Computed values

* CaPtGeSi$_{2}$(100) surface (No. 107), thickness t = 10.7 Å: MGGAC calculated band gap 0.0 eV
* ordered In$_{0.125}$Al$_{0.125}$Ga$_{0.75}$Sb (No. 42), distant pair: HSE06 hybrid DFT shortest distance between the two Al atoms 7.581 Å
* CaSb (P63/mmc), (10-10) surface, 8.2 Å film: HISS ionization potential 3.2 eV
* ordered KAlSe$_{0.5}$S$_{0.5}$Te (No. 5): r2SCAN meta-GGA (remark: doubtful: two programs disagree under PBEsol) hole mass (harmonic mean over directions) 1.163 m_e
* scandium gold silicide (ScAuSi) (No. 187), (11-20) surface, thickness t = 4.2 Å: DFT-LDA density of states within about 0.2 eV of the Fermi level 0.858 states/eV per atom
* tungsten vanadium oxide (WVO$_{4}$) (No. 31), (010) surface, thickness t = 9.4 Å: SevenNet-0 (machine-learned potential) surface energy 1.2 J/m²
* TaSn$_{2}$S$_{2}$Se$_{4}$ (No. 156), neutral vacancy on the Se sublattice (V$_{Se}$) (site 2 of 4), 36-atom host supercell, chemical potentials taken from the elemental phases: rVV10 formation energy 1.1 eV
* Ba$_{4}$SrAu intermetallic (No. 11): r2SCAN meta-GGA volume 54 Å³ per atom
* magnesium copper arsenide (MgCuAs) (No. 156), (11-20) surface, thickness t = 4.1 Å: r2SCAN meta-GGA mean distance to the nearest neighbour 2.436 Å, distance between the film's outermost nuclei 2.458 Å, shortest distance between two atoms 2.326 Å
* niobium molybdenum aluminum carbide (Nb$_{3}$Mo$_{3}$Al$_{2}$C$_{4}$) (No. 156), neutral vacancy on the Nb sublattice (V$_{Nb}$) (site 1 of 3), periodic cell with 48 atoms: DFT (PBEsol) (remark: doubtful: the cells may differ in a second way, such as a distortion that only some of them made, so their differences needn't come from the stated change) density of states within about 0.4 eV of the Fermi level 0.483 states/eV per atom
* In5NP3As (R3m), (11-20) surface, 8.1 Å film: rSCAN electron affinity 4.4 eV
* scandium palladium oxide (Sc$_{3}$PdO) (No. 140): SevenNet-l3i5 (machine-learned potential) bulk modulus 90 GPa
* lead aluminum titanium oxide (PbAl$_{2}$TiO$_{6}$) (No. 15): rMS-RPBEl (remark: doubtful: it includes the strain energy of another functional's geometry) formation energy -2.5 eV per atom
* beryllium cadmium selenide (BeCdSe$_{2}$) (No. 33), (100) surface, thickness t = 13.5 Å: HSE12s calculated smallest direct gap 2.938 eV
* 1T-PtSe$_{2}$ (No. 164), Pt-site Sn (Sn$_{Pt}$), 1/9 substitution: r2SCAN+D3(BJ) lattice constant a 3.721 Å, lattice constant c 5.596 Å, mean distance from the doped site to its 6 nearest neighbours 2.667 Å, change in volume per atom 6.353 %
* Nb$_{5}$W$_{4}$Al intermetallic (No. 123): DFT (PBEsol) density of states within about 0.4 eV of the Fermi level 0.634 states/eV per atom
* U$_{2}$N$_{2}$Te(101) surface (No. 139), thickness t = 7.3 Å: r2SCAN+SOC net magnetic moment 0.8 μB per atom
* RuSn2 (I4/mcm), Fe substituting for Ru, 12.5% Fe: HISS density of states within about 0.4 eV of the Fermi level 0.235 states/eV per atom, spin polarisation near the Fermi level 3.12 %, net spin moment of the cell 7.201 μB, largest spin moment on one atom 3.013 μB
* tetragonal Pb$_{3}$O$_{4}$: r2SCAN meta-GGA calculated band gap 1.5 eV [observed: band gap 2.25 eV (red lead)]
* palladium copper antimonide (PdCu$_{4}$Sb) (No. 216), neutral N at an interstitial site (N$_{i}$), periodic cell with 24 atoms: DFT (PBEsol) density of states within about 0.4 eV of the Fermi level 0.326 states/eV per atom
* HfZrCN (No. 156): r2SCAN meta-GGA lattice constant a 3.214 Å, lattice constant c 11.02 Å
* titanium tantalum aluminum carbide (TiTa$_{5}$Al$_{2}$C$_{4}$) (No. 164): BEEF-vdW density of states within about 0.4 eV of the Fermi level 0.248 states/eV per atom
* Co(0001) surface (No. 191), thickness t = 4.0 Å: optPBE-vdW work function 5.0 eV [observed: Co (hcp, P63/mmc): work function 5.1 eV ((0001) face, 300 K, photoemission)]
* YOCl (R-3m): DD-RSH-CAM calculated widest gap near the Fermi level 7.649 eV, calculated gap between filled and empty levels 7.649 eV
* Au$_{4}$Cu$_{2}$Zn$_{3}$ intermetallic, slab model of the (001) surface, approximately 12 Å thick, indexed in the ordered unit cell, with Cd on the outermost Au sites: HSE06 hybrid DFT density of states within about 0.2 eV of the Fermi level 0.260 states/eV per atom
* uranium iridium germanide (UIr$_{2}$Ge$_{2}$) (No. 129): r2SCAN meta-GGA (remark: not the ground state) net magnetic moment 0.5 μB per atom
* Ti3Cu2AgAl9 (R3): DFT (PBEsol) density of states within about 0.4 eV of the Fermi level 0.594 states/eV per atom, energy of mixing from TiCuAl3 and TiAgAl3 in the P3m1 structure 3.960 meV/atom
* V$_{5}$Au intermetallic (No. 65), neutral vacancy on the Au sublattice (v$_{Au}$), periodic cell with 24 atoms: r2SCAN meta-GGA density of states within about 0.4 eV of the Fermi level 1.072 states/eV per atom
* ordered Sr$_{2}$Zn$_{0.5}$Cd$_{0.5}$Ge$_{2}$OS$_{6}$ (No. 81): DFT (PBEsol) shear modulus (Hill average) 21.29 GPa, Young's modulus (Hill average) 55.41 GPa, highest zone-centre vibration of the computed cell 654.0 cm⁻¹, energy of mixing from Sr2ZnGe2OS6 and Sr2CdGe2OS6 in the P-421m structure 0.793 meV/atom, Poisson's ratio (Hill average) 0.302, longitudinal speed of sound in a polycrystal 4.489 km/s
* Au$_{3}$Zn intermetallic (No. 187): DFT (PBEsol) (remark: without LO-TO splitting) highest zone-center phonon frequency 211 cm⁻¹
* Sc$_{4}$Pd$_{5}$Ag intermetallic (No. 123): DFT (PBEsol) bulk modulus 128 GPa
* calcium silver gold arsenide (Ca$_{2}$AgAuAs$_{2}$), slab model of the (11-20) surface, roughly 9 Å in thickness, outermost Ag sites occupied by Hg: BEEF-vdW work function 4.5 eV